Compound; Symmetry; Case; expt.; Functional; Remark; Work function Φ [eV]
molybdenum disulphide (MoS2); -; Fe-on-Mo substitution (Fe_Mo) in a sheet, 1 out of 12; -; DFT-PBEsol; -; 5.0
α-ZrSi; Pnma; (001) surface, 5.3 Å film; -; DFT-PBEsol; -; 4.0
rhombohedral LiGeSi(11-20) slab; R3m; 5.8-Å-thick slab; -; DFT-PBE; -; 4.0
alpha-tungsten monoboride(110) slab; I4_1/amd; 6.6-Å-thick slab; -; DFT-r2SCAN; -; 4.6
rock-salt ZrC; Fm-3m; (001) surface, 14.0 Å film; ZrC (Fm-3m): work function 3.8 eV; DFT-PBE; -; 4.0
trigonal CV2(10-10) slab; P-3m1; 7.5-Å-thick slab; -; DFT-PBEsol; -; 3.3
orthorhombic NiPtSi2(100) slab; Pmn2_1; 3.5-Å-thick slab; -; DFT-PBE; -; 4.9
LiZn; Fd-3m; (001) surface, 4.5 Å film; -; rSCAN; -; 3.4
Ta3CN2; Amm2; (010) surface, 18.4 Å film; -; DFT-PBE; -; 4.4
orthorhombic Ag2Mg(001) slab; Immm; 4.4-Å-thick slab; -; PBE+SOC; -; 3.9
monoclinic SnTiS2Se2; Pm; isolated sheet, 4-layer-thick film; -; DFT (LDA); doubtful; 6.2
tetragonal Cu2SrSb2(100) slab; P4/nmm; 4.5-Å-thick slab; -; DFT-r2SCAN; -; 3.9
monoclinic MoTiS4; Cm; isolated sheet, 1-layer; -; DFT-PBEsol; -; 6.2
rhombohedral ReSTe; R3m; isolated sheet, 1-layer; -; PBE+D3(BJ); doubtful; 4.6
orthorhombic Sr2LiGe3(010) slab; Pnnm; 17.6-Å-thick slab; -; DFT-PBEsol; -; 2.5
ε-InAu3(100) slab; -; 9.4-Å-thick slab; -; DFT-PBE; -; 4.8
monoclinic GeSiC(010) slab; C2/m; 6.9-Å-thick slab; -; DFT-r2SCAN; -; 4.6
trigonal Al3CuCo(11-20) slab; P3m1; 4.0-Å-thick slab; -; DFT-PBEsol; -; 4.6
tetragonal Al3Rh(110) slab; P4/mmm; 4.0-Å-thick slab; -; DFT-r2SCAN; -; 4.5
tetragonal Si3CGe2(100) slab; I-4m2; 5.4-Å-thick slab; -; DFT (LDA); -; 5.0
CoFe3; -; thin (010)-oriented layer, roughly 8 Å in thickness, a {110} face of the cubic parent, outermost cobalt substituted with manganese; -; DFT-r2SCAN; -; 4.8
fcc Ir; Fm-3m; (111) surface, 11.2 Å film; work function 5.55 eV ((111) face, Kelvin probe force spectroscopy); DFT-r2SCAN; -; 5.5
tetragonal CoRuTaTi(110) slab; P4mm; 6.5-Å-thick slab; -; DFT-PBE; -; 4.4
CoRh; -; thin (100)-oriented layer, ~8 Å thick ({0001} of the parent hexagonal lattice), outermost Co replaced by Al; -; AM05; -; 4.7